With r2SCAN meta-GGA, we obtain for monoclinic CSi7 (Pm, no. 6) a mean atomic volume of 17.3 Å³ per atom.

With DFT (PBEsol), we obtain for orthorhombic calcium gallium sulfide (Cccm, no. 66) (-1.5% [100] uniaxial strain) a mean atomic volume of 21.2 Å³ per atom. Measurements on unstrained CaGa2S4 (P21/c) find a volume of 22.55 Å³/atom (270 K, diffraction).

With DFT (PBEsol), we obtain for tetragonal BaPbZr2O6 (P4/mmm, no. 123) (at p = 3 GPa) a mean atomic volume of 14.2 Å³ per atom.

With MACE-MPA-0 (machine-learned potential), we obtain for hexagonal Mg2Ni (P6222) (+1.5% biaxial strain in the (10-10) plane) a mean atomic volume of 17.6 Å³ per atom. In the lab, unstrained Mg2Ni (P6222) shows a volume of 17.25 Å³/atom (diffraction).

Calculations on trigonal Ru3SiGe4 (P3m1, no. 156) ((0001) biaxial strain, ε = -1.5%) with r2SCAN meta-GGA yield a mean atomic volume of 17.4 Å³ per atom.

With MACE-MPA-0+D3(BJ) (machine-learned potential), we obtain for tetragonal LiBiO2 (P4mm, no. 99) ((100) biaxial strain, ε = +1.5%) a mean atomic volume of 14.5 Å³ per atom. In experiments on unstrained LiBiO2 (Ibam), the volume is 14.51 Å³/atom (diffraction).

Calculations on tetragonal RbInZr2O6 (I-42m, no. 121) (at p = 4 GPa) with DFT-LDA yield a mean atomic volume of 12.6 Å³ per atom.

Calculations on monoclinic ZrTi2O6 (C2, no. 5) ((100) biaxial strain, ε = +1.5%) with DFT (PBEsol) yield a mean atomic volume of 21.5 Å³ per atom.

With DFT (PBE), we obtain for MgCo2O3 (P3m1) (remark: not the ground state) a mean atomic volume of 11.8 Å³ per atom.

With DFT (PBE), we obtain for trigonal ordered Sn0.25Si0.75C (P3m1, no. 156) ((0001) biaxial strain, ε = +1.5%) a mean atomic volume of 12.2 Å³ per atom.

Calculations on orthorhombic SrMnTiSe4 (Imma, no. 74) ((001) biaxial strain, ε = +1.5%) with DFT (PBEsol) yield a mean atomic volume of 25.4 Å³ per atom.

Calculations on GeSnSeTe (P-6m2) with r²SCAN+D3(BJ) yield a mean atomic volume of 34.5 Å³ per atom.

Calculations on 1:2 ordered perovskite barium magnesium niobium oxide with SevenNet-l3i5 (machine-learned potential) yield a mean atomic volume of 14.3 Å³ per atom. Experimentally, Ba3MgNb2O9 (P-3m1) has a volume of 13.65 Å³/atom (diffraction).

With PET-OMat-S (machine-learned potential), we obtain for monoclinic CdZnW2O8 (P2, no. 3) ((100) biaxial strain, ε = +1.5%) a mean atomic volume of 12.6 Å³ per atom.

Calculations on cubic La2CdTiO6 (Fm-3m, no. 225) with DFT (PBEsol) yield a mean atomic volume of 13.1 Å³ per atom.

Calculations on Ta2Zr3MoC6 (P3m1) with r2SCAN meta-GGA yield a mean atomic volume of 11.9 Å³ per atom.